Computed values

Task: estimate the SOGGA result for a W₃Te₄(0001) slab (R3̄) (t_film = 7.8 Å).
Answer: calculated band gap 0.00 eV

Task: estimate the DFT-HSE06 result for BaCo2F6 (P-31m).
Answer: calculated band gap 5.07 eV

Task: estimate the DFT-PBEsol result for the (10-10) surface of PdNi5 (P-3m1) (8.8 Å film).
Answer: calculated band gap 0.00 eV

Measurements on HfSe2 (P-3m1) find a band gap of 1.1 eV.
Q: What does sX-LDA give for HfSe2 (Pca21)?
A: The calculated band gap is 1.10 eV.